DFT results

Compound  Space group  System  Method  Remark  Result  expt.
intermetallic MnPd2Co  I4/mmm, #139  -  PBEsol+DMFT  -  calculated bandgap 0.0 eV  -
rubidium bismuth vanadium oxide (RbBiV2O6)  I-42m, #121  -  DFT-r2SCAN  -  average volume per atom 12 Å³/atom  -
palladium gold antimonide (PdAuSb2)  P-3m1, #164  -  DFT-HSE06  -  calculated bandgap 0.0 eV  -
M'-LuO4Ta  -  -2% (100) biaxial strain  DFT-HSE06  -  calculated bandgap 5.6 eV  -
nickel fluoride (NiF3)  Pm-3m, #221  constrained to the TiF3 lattice  DFT-r2SCAN  -  electronic density of states near the Fermi level (within about 0.2 eV) 1.274 states/eV per atom; average electron speed at the Fermi level 1.315 10⁵ m/s; spin polarization P close to the Fermi level -71.12 %; largest local spin magnetic moment μ_spin 1.411 μB; Voigt-Reuss-Hill Poisson ratio ν_VRH 0.029; isotropic aggregate V_P 5.051 km s⁻¹  -
LaY2O4  Cmcm  on the lattice of LaSc2O4  DFT-r2SCAN  -  electronic density of states near the Fermi level (within about 0.4 eV) 0.180 states/eV per atom; Voigt–Reuss–Hill shear modulus 86.03 GPa; Hill-averaged Young's modulus 233.7 GPa; Voigt-Reuss-Hill Poisson ratio ν_VRH 0.358; isotropic aggregate V_P 7.407 km s⁻¹; transverse sound velocity v_t of the polycrystalline aggregate 3.482 km s⁻¹  -
AgH4NSe4W  I-4, #82  constrained to the AgH4WNS4 lattice  TASK  -  median of the optical transition energies 4.384 eV  -
GaMo4Se4Te4  F-43m, #216  -1.5% (001) biaxial strain  DFT-HSE06  -  magnetic moment 0.1 μ_B/atom  -
vanadium sulfide (VS)  P6_3mc, #186  +−+− spin arrangement  DFT-PBEsol  -  electronic density of states near the Fermi level (within about 0.4 eV) 0.900 states/eV per atom; largest local spin magnetic moment μ_spin 1.912 μB; energy relative to the ferromagnetically initialized solution -21.51 meV per V atom  -
Hg5MgS3Se3  P3m1, #156  -  DFT-HSE06  doubtful: it includes the strain energy of another functional's geometry  enthalpy of formation -0.4 eV per atom  -
BaMnAs  P4/nmm  on the lattice of BaMnP  DFT-PBEsol  -  magnetic moment 0.6 μ_B/atom  -
AuC6F5  Cmcm, #63  -  DFT (LDA)  doubtful: it includes the strain energy of another functional's geometry  enthalpy of formation -0.7 eV per atom  -
TaHg3  P-6m2  on the lattice of TaAu3  DFT-PBEsol  -  compression modulus 240 GPa  -
CsPo  Pbam, #55  +1% (001) biaxial strain  DFT-r2SCAN  -  hole effective mass m_h* harmonically averaged over directions 0.581 m_e  -
BaSrNH  Cm  +1% biaxial strain in the (010) plane  DFT-PBEsol  -  calculated bandgap 1.8 eV  -
silver gallium selenide (AgGaSe2)  P-4m2, #115  -  DFT-r2SCAN  -  average volume per atom 25 Å³/atom  AgGaSe2 (I-42d): volume = 24.42 Å³/atom (diffraction)